compound & symmetry & case & experiment & method & remark & result \\
\hline
Y7Ga3N2 & P2/m, #10 & Si_Ga center (12-fold site), 1 of 6 replaced & - & HISS & - & density of states within about 0.4 eV of the Fermi energy 0.344 states/eV per atom \\
Na4GaI5 & C2/m, #12 & (1 0 0) slab, 6.6 Å thick & - & MS1 & - & ionisation energy 5.13 eV \\
Nb3VS12 & P1 & - & - & HSE06+D3(BJ) & - & calculated band gap 0.97 eV \\
Sc8As3SeS4 & R-3m, #166 & Sn_As center, 1 of 6 replaced & - & hybrid DFT (HSE06) & - & density of states within about 0.4 eV of the Fermi energy 0.328 states/eV per atom \\
ordered PbS0.6Te0.4 & R-3m, #166 & - & - & DFT-LDA & doubtful & direction-averaged hole mass mh (harmonic mean) 0.124 m_0 \\
copper(II) tetracyanidoborate (CuB2C8N8) & - & P_N center (site 1 of 3) in a sheet, 1 of 8 replaced & - & DFT (PBEsol) & doubtful & electron affinity χ 5.77 eV \\
Tl2CdGeS4 & I-42m & (100) surface, 11.5 Å film & - & DFT-LDA & - & ionisation energy 6.08 eV \\
ScHf5N6 & C2/m, #12 & V_Hf^× center (site 3 of 3), 36-atom supercell & - & SCAN+rVV10 & - & density of states within about 0.4 eV of the Fermi energy 0.209 states/eV per atom \\
RhNi & I4_1/amd, #141 & V_Ni^× center, 36-atom supercell & - & DFT (r2SCAN) & - & average displacement of first-nearest-neighbor atoms away from the defect site -0.028 Å; greatest distance moved by any host atom 0.038 Å \\
MnFe2Co3 & P4/mmm, #123 & (1 0 1) slab, 10.7 Å thick & - & MACE-MPA-0 (machine-learned potential) & - & surface energy per unit area 2.56 J/m² \\
silver aluminium oxide (AgAlO2) & Pna2_1, #33 & Cd_Ag center, 1 of 8 replaced & undoped AgAlO2 (Pna21): band gap 2.95 eV (powder) & DFT (r2SCAN) & - & calculated largest energy gap near the Fermi level 1.054 eV; calculated energy gap between occupied and unoccupied states 0.000 eV \\
K2MnI5 & I4mm, #107 & (1 0 0) slab, 4.2 Å thick & - & DFT (r2SCAN) & - & ionisation energy 6.01 eV \\
Bi2Sb4Se3Te6 & P1, #1 & S_Se center (next to 1 Bi and 5 Sb), 1 of 6 replaced & - & optB88-vdW & - & calculated energy gap between occupied and unoccupied states 0.170 eV \\
WN & P63mc & - & - & DFT (r2SCAN) & - & density of states within about 0.4 eV of the Fermi energy 0.362 states/eV per atom \\
FePt4Pd & P4/mmm, #123 & (1 1 0) slab, 7.7 Å thick & - & DFT (PBEsol) & - & workfunction 5.38 eV \\
Cd5ZnS2Se4 & P31m & - & - & Stillinger-Weber (force field) & - & Hill-averaged shear modulus GH 34.02 GPa; Hill-averaged Young's modulus 85.32 GPa; elastic stiffness constant C11 105.6 GPa; elastic stiffness constant C12 36.30 GPa; elastic stiffness constant C13 31.84 GPa; elastic stiffness constant C33 108.7 GPa \\
CrNi7 & Fm-3m, #225 & Co_Ni center (next to 12 Ni), 1 of 28 replaced & - & DFT (PBEsol) & - & substitutional energy -0.13 eV \\
LaRuGe3 & I4mm & neutral La vacancy, 25-atom cell & - & DFT (r2SCAN) & - & average displacement of first-nearest-neighbor atoms away from the defect site -0.036 Å; greatest distance moved by any host atom 0.118 Å \\
Bi2Te2S & C2/m & - & Bi2Te2S (R-3m): volume 32.48 Å³/atom (diffraction) & HSE06+D3 & - & mean atomic volume 31.5 Å³/atom \\
ordered YSc2.5Ga0.5N4 & C222, #21 & V_N^× center (next to 1 Ga, 4 Sc and 1 Y), 32-atom supercell & - & hybrid DFT (HSE06) & - & calculated largest energy gap near the Fermi level 0.768 eV; calculated energy gap between occupied and unoccupied states 0.000 eV \\
Fe2NiP & I-4, #82 & (1 0 0) slab, 8.9 Å thick & - & DFT (PBEsol) & - & surface energy per unit area 2.46 J/m² \\
HfZr2SSe5 & P3m1, #156 & Br_Se center (site 3 of 5), 1 of 20 replaced & - & rev-vdW-DF2 & - & substitutional energy -0.27 eV \\
Ir3Zn2 & R-3m, #166 & (10-11) slab, 7.1 Å thick & - & DFT (PBEsol) & - & average distance from each atom to its closest neighbor 2.547 Å; separation of the film's two opposite outermost atomic planes 6.300 Å; minimum distance between any two atoms 2.530 Å \\
ordered CsSrP0.5As0.5 & P4mm, #99 & - & - & DFT (PBEsol) & - & formation enthalpy -0.78 eV atom⁻¹ \\